First-principles data

Formula & Space group & Case & experimental value & Functional & Remark & Result \\
\hline
CdLa2P2Te & P-6m2, no. 187 & - & - & PET-OMat-S (machine-learned potential) & without LO-TO splitting & ω_max(Γ) 357 cm^-1 \\
KNa2Cl3 & Immm, no. 71 & uniaxially strained by +2% along [100] & - & HSEsol & - & calculated band gap Eg 6.24 eV \\
PtSSe & - & freestanding sheet & - & DFT-LDA & - & electron affinity (EA) 4.65 eV \\
Hg2SeTe & P3m1, no. 156 & in the unit cell of Cd2SeTe & - & PBE0 & - & calculated band gap Eg 0.00 eV \\
W3NbC4 & P4/mmm, no. 123 & - & - & LAK & - & electronic density of states near the Fermi level (within about 0.2 eV) 0.467 states/eV per atom \\
indium(III) nitride & P63/mmc, no. 194 & - & InN (wurtzite, P63mc): bulk modulus = 125.5 GPa (fitted with unusually high pressure derivative 12.7, angle-dispersive X-ray diffraction) & PBE+D3(BJ) & - & bulk modulus B 155 GPa \\
magnesium zirconate & I4/mcm, no. 140 & - & - & DFT (PBEsol) & - & effective mass of electrons 0.32 m_0 \\
LuCuCr3O8 & P3m1 & - & - & PBE+U & - & largest atomic spin magnetic moment 2.660 Bohr magnetons \\
Ba2ScSbO6 & Fm-3m, no. 225 & - & band gap = 4.2 eV (powder, diffuse reflectance) & AM05 & - & calculated band gap Eg 3.14 eV \\
PdPTe & Cm & +1% uniaxial strain along [100] & - & MACE-MPA-0 (machine-learned potential) & doubtful: it relaxed to a cell whose proportions differ from the given one's by over 8% & E_strained − E_unstrained 0.221 meV/atom; axial stress under uniaxial loading (tensile positive) 0.349 GPa \\
Sb2Se2Te & - & freestanding sheet, in-plane strain: -3%, biaxial & - & DFT (PBE) & without LO-TO splitting & ω_max(Γ) 206 cm^-1 \\
Cu2In5 & I4/mmm & at 8 GPa & - & DFT (PBE) & - & unit cell dimension a 3.060 Å; lattice parameter c 29.04 Å; D_calc 8.562 g/cm3; mean nearest-neighbour distance 2.863 Å \\